Computed values

## SnZn3Pb2S6 (P3m1, #156)
DFT (r2SCAN) results
remark: doubtful: it relaxed to a cell whose proportions differ from the given one's by over 8%
formation energy from the elements: -0.6 eV/atom

## CdAu2GeTe4 (Fmm2, #42)
DFT (r2SCAN) results
calculated band gap: 0.0 eV

## AlAgIrNb (P42/mmc, #131)
DFT (r2SCAN) results
reflectance (589 nm): 49.28 %
refractive index at a wavelength of 589 nm: 3.347
optical extinction coefficient at a wavelength of 589 nm: 2.738
refractive index at a wavelength of 193 nm: 1.883
optical extinction coefficient at a wavelength of 193 nm: 2.369

## BaPdMnGa (R3m)
SevenNet-0 (machine-learned potential) results
second-order elastic constant C44: 10.09 GPa
ν (Hill average): 0.344

## Zr2TiS2Se4 (P3m1), +2% biaxial strain in the (0001) plane
r2SCAN+D3(BJ)-ATM results
calculated band gap: 0.4 eV

## CoNi (R-3m), at 9 GPa
DFT (r2SCAN) results
D(E) averaged from about 0.2 eV below to about 0.2 eV above E_F: 0.972 states/eV per atom
⟨v_F⟩: 3.874 10⁵ m/s
spin polarization near E_F: -73.45 %
maximum spin magnetic moment on a single atom: 1.846 μ_B
observed: CoNi (alloy, Fm-3m) at ambient pressure: ordered moment 1.8 μB (for Co, neutron diffuse scattering)

## AuPtRh2Mg4 (R-3m, #166), +1% isotropic strain within the (0001) plane
PET-OMAD-S (machine-learned potential) results
volume per atom: 15 Å³/atom

## Al7PAs2Sb4 (R3m), at 6 GPa
r2SCAN0 results
calculated minimum direct band gap: 2.185 eV

## Ga2Al2AsSb3 (Fmm2), Aem2 order
r2SCAN50 results
remark: doubtful: it includes the strain energy of another functional's geometry
ΔE relative to the Pmm2 configuration: -4.163 meV per atom

## Cu3Al (P63/mmc), -1.5% biaxial strain in the (10-10) plane
PET-MAD-S 1.6 (machine-learned potential) results
E_strain: 4.333 meV per atom
mean biaxial stress (tension positive): -3.855 GPa

## Mo2CaBaO8 (I-4, #82)
DFT-PBEsol results
remark: doubtful
electron effective mass m*: 2.24 mₑ

## SnTi2Se6 (P-31m, #162), strained +3.6% in shear between [11-20] and [1-100]
LDA+SOC results
D(E) averaged from about 0.2 eV below to about 0.2 eV above E_F: 0.382 states/eV per atom

## C8H2I4O4 (C2/m), at 4.5 GPa
r2SCAN+D3(BJ) results
volume per atom: 15 Å³/atom

## B2SbAs (Cm, #8), +3% uniaxial deformation along [100]
GLLB-SC results
hole eff. mass (directional harmonic avg.): 0.281 mₑ

## AuRh2Ge (Fm-3m, #225)
DFT-PBEsol results
volume per atom: 15 Å³/atom

## rock salt TlCl (Fm-3m, #225), -1% isotropic strain within the (110) plane
DFT-PBEsol results
calculated minimum direct band gap: 2.040 eV
observed: unstrained TlCl (CsCl structure, Pm-3m): smallest direct gap 3.41 eV (4.2 K, X6+ to X6-)

## Co2La2Si (R-3m, #166)
r2SCAN+rVV10 results
formation energy from the elements: -0.3 eV/atom

## MgSc4Al5 (P4/mmm), +3% biaxial strain in the (001) plane
DFT (r2SCAN) results
strain along the (001) plane normal: -5.227 %

## SnFeMn (Pnma, #62), -2.4% isotropic strain within the (001) plane
DFT (r2SCAN) results
D(E) averaged from about 0.4 eV below to about 0.4 eV above E_F: 0.567 states/eV per atom
spin polarization near E_F: -30.40 %
maximum spin magnetic moment on a single atom: 3.250 μ_B

## C4OS5 (Pc, #7), at 8 GPa
HSE06+D3 results
calculated band gap: 1.9 eV

## GaScY6N8 (P2/m, #10)
DFT-PBEsol results
remark: doubtful: the gap is so narrow that the bands may be inverted
electron effective mass m*: 0.17 mₑ

## Ba2AuCuP2 (P-6m2), at 6 GPa
DFT-PBEsol results
volume per atom: 22 Å³/atom

## YAuO2 (R-3m, #166)
SevenNet-l3i5 (machine-learned potential) results
formation energy from the elements: -2.2 eV/atom

## VTiMnO4 (Cm, #8), +0.8% isotropic strain within the (010) plane
DFT-PBEsol results
net spin moment: 0.4 Bohr magnetons per atom

## InGa3BAs5 (R3m), at 8 GPa
GFN1-xTB (tight binding) results
volume per atom: 20 Å³/atom

## CuMnHf4 (P4/mmm, #123), +1% strain along the [100] axis, no transverse cell relaxation
DFT-PBEsol results
remark: doubtful
net spin moment: 0.1 Bohr magnetons per atom

## Zn3HgS3Te (P3m1, #156)
DFT (r2SCAN) results
remark: doubtful: the gap is so narrow that the bands may be inverted
hole eff. mass (directional harmonic avg.): 0.240 mₑ

## Co2FeAl (Fm-3m)
AM05 results
formation energy from the elements: -0.3 eV/atom
observed: Co2FeAl (alloy, Pm-3m): formation enthalpy -90 kJ/mol, or -0.2332 eV/atom (298 K, high-temperature direct synthesis calorimetry)

## AuCuTi (P6/mmm, #191)
DFT (LDA) results
D(E) averaged from about 0.4 eV below to about 0.4 eV above E_F: 0.754 states/eV per atom

## ZnCo3Ti2 (R-3m, #166)
DFT (r2SCAN) results
lowest zone-center optical phonon frequency (negative if imaginary): -67.55 cm⁻¹

## ZnBa2O3 (Immm, #71), +2% strain along the [100] axis, no transverse cell relaxation
DFT-PBEsol results
electron effective mass m*: 0.59 mₑ

## Pd6Fe2V (Fmmm, #69), -1% uniaxial deformation along [001]
DFT-PBEsol results
remark: doubtful
calculated band gap: 0.0 eV